LaPt3Si (P4mm): calculated and measured properties

### Resistivity at 300 K
| source | value | notes |
|---|---|---|
| the Boltzmann equation for a metal (on r2SCAN's electron-phonon coupling, with PBEsol's spin-orbit correction) | 36.3 μΩ cm | calculated |
| experiment | 57.3 μΩ cm | polycrystal, 295 K |